Within LDA, alpha-GaAsO4 [P3121] (-3% biaxial strain in the (11-20) plane) is found to have a hole effective mass (harmonic mean over directions) of 4.980 mₑ. scheelite zirconium germanate (uniaxial strain ∥ [001]: +0.75%) was studied in GLLB-SC (remark: doubtful), where its hole effective mass (harmonic mean over directions) equals 1.706 mₑ. Ag2CO3 [C2/m] (at 2.5 GPa) was studied in r2SCAN (remark: doubtful), where its hole effective mass (harmonic mean over directions) equals 1.545 mₑ. magnesium metasilicate (MgSiO₃) [R32, No. 155] (uniaxial strain ∥ [1-100]: -1.2%) was studied in PBE (remark: doubtful), where its hole effective mass (harmonic mean over directions) equals 2.551 mₑ. Within LDA, Cd₂SeTe₄Zn₃ [R3m, No. 160] is found to have a hole effective mass (harmonic mean over directions) of 0.196 mₑ. Sr2TiSnO6 [I4/m] (at 6 GPa) was studied in mBJ (remark: doubtful), where its hole effective mass (harmonic mean over directions) equals 1.862 mₑ. LiNbO3-type manganese(II) titanate ((0001) biaxial strain, ε = +1.5%) was studied in PBE (remark: doubtful), where its hole effective mass (harmonic mean over directions) equals 4.765 mₑ. Al₂BaHfO₆ [R3, No. 146] was studied in PBEsol, where its hole effective mass (harmonic mean over directions) equals 1.231 mₑ. cristobalite-type boron phosphate was studied in PBE (remark: doubtful), where its hole effective mass (harmonic mean over directions) equals 3.789 mₑ. Within PBE, GeO₆Si₂ [C222, No. 21] (under uniaxial strain of +1.5% in the [010] direction, other dimensions fixed) (remark: doubtful) is found to have a hole effective mass (harmonic mean over directions) of 3.289 mₑ. Within PBEsol, C₂SiZr [P6₃mc, No. 186] ((10-10) biaxial strain, ε = -3%) (remark: doubtful: the k-points may have missed a band edge, or a crossing of bands) is found to have a hole effective mass (harmonic mean over directions) of 0.404 mₑ. Within PBEsol, BInN₄Sc₂ [Cm, No. 8] ((010) biaxial strain, ε = -1.5%) is found to have a hole effective mass (harmonic mean over directions) of 1.316 mₑ, a strain-induced change in total energy of 3.611 meV atom⁻¹ and a mean in-plane normal stress in the tension-positive convention of -2.973 GPa. Within PBE, Al₂Ga₂N₅Y [Cm, No. 8] (remark: doubtful) is found to have a hole effective mass (harmonic mean over directions) of 0.677 mₑ. GeS₄Sn [P-3m1, No. 164] was studied in rev-vdW-DF2, where its hole effective mass (harmonic mean over directions) equals 0.907 mₑ. Within r2SCAN, hafnium dioxide (HfO₂) [P4₂/nmc, No. 137] (remark: doubtful) is found to have a hole effective mass (harmonic mean over directions) of 1.267 mₑ, an arithmetic mean of the Voigt and Reuss shear moduli of 64.43 GPa and a νH of 0.355. When HfO2 (P21/c) is measured, the shear modulus is 109.2 GPa (powder, sonic resonance at room temperature). When HfO2 (phase not stated) is measured, the Poisson's ratio is 0.2. Within PBE, PZT 50/50 (Pb₂ZrTiO₆) [I4/m, No. 87] ((001) biaxial strain, ε = -1.5%) is found to have a hole effective mass (harmonic mean over directions) of 0.490 mₑ, a strain-induced change in total energy of 5.241 meV atom⁻¹ and a mean in-plane normal stress in the tension-positive convention of -4.109 GPa. Within PBE, Cd₅Se₂Te₃ [I-4m2, No. 119] (at 4 gigapascals) is found to have a hole effective mass (harmonic mean over directions) of 0.157 mₑ. Within PBEsol, GeN₈Si₅ [Cc, No. 9] is found to have a hole effective mass (harmonic mean over directions) of 1.400 mₑ. Al₅As₃P₂ [R3m, No. 160] ((0001) biaxial strain, ε = +0.5%) was studied in r2SCAN, where its hole effective mass (harmonic mean over directions) equals 0.311 mₑ. Within RPBE+U, O₆Sr₂TiZr [P4/mcc, No. 124] (remark: doubtful) is found to have a hole effective mass (harmonic mean over directions) of 2.212 mₑ. Within LAK, GeSi9 [Cm] (-2% uniaxial strain along [010]) is found to have a hole effective mass (harmonic mean over directions) of 0.227 mₑ. Ga₂SeTe [P-6m2, No. 187] ((0001) biaxial strain, ε = -1%) was studied in PBE+D3(BJ), where its hole effective mass (harmonic mean over directions) equals 0.135 mₑ, its strain-induced change in total energy equals 1.847 meV atom⁻¹ and its mean in-plane normal stress in the tension-positive convention equals -1.000 GPa. A 2D form of Bi₂GeTe₄ was studied in PBEsol, where its hole effective mass (harmonic mean over directions) equals 0.485 mₑ. InN₃Sc₂ [Immm, No. 71] was studied in LDA (remark: doubtful), where its hole effective mass (harmonic mean over directions) equals 0.546 mₑ. Within PBEsol, Ga3Al3P5As [P3m1] is found to have a hole effective mass (harmonic mean over directions) of 0.331 mₑ, an arithmetic mean of the Voigt and Reuss shear moduli of 46.67 GPa, a Hill-averaged Young's modulus of 117.9 GPa, a C11 of 151.6 GPa and a C12 of 55.28 GPa. Within mBJ, In2GaAlO6 [R3] (+1% uniaxial strain along [0001]) is found to have a hole effective mass (harmonic mean over directions) of 2.071 mₑ. Within PBE+D4, calcium disulfide (CaS₂) [I4/mmm, No. 139] is found to have a hole effective mass (harmonic mean over directions) of 0.720 mₑ. AsCa₂Li₂Sb [P4mm, No. 99] was studied in PBE (remark: doubtful), where its hole effective mass (harmonic mean over directions) equals 1.213 mₑ. O₅SiZn₃ [P4/nmm, No. 129] ((001) biaxial strain, ε = -1%) was studied in PBE (remark: doubtful), where its hole effective mass (harmonic mean over directions) equals 1.469 mₑ. C₂SiTi [P3m1, No. 156] was studied in LDA (remark: doubtful), where its hole effective mass (harmonic mean over directions) equals 0.702 mₑ. Within PBE, In4AlP5 [R3m] (-1.2% biaxial strain in the (10-10) plane) is found to have a hole effective mass (harmonic mean over directions) of 0.167 mₑ, a strain-induced change in total energy of 2.931 meV atom⁻¹ and a mean in-plane normal stress in the tension-positive convention of -1.540 GPa. Within vdW-DF-C09, Mo₃S₈W [Imm2, No. 44] ((010) plane strained biaxially by +1%, remaining dimensions unchanged) is found to have a hole effective mass (harmonic mean over directions) of 0.653 mₑ.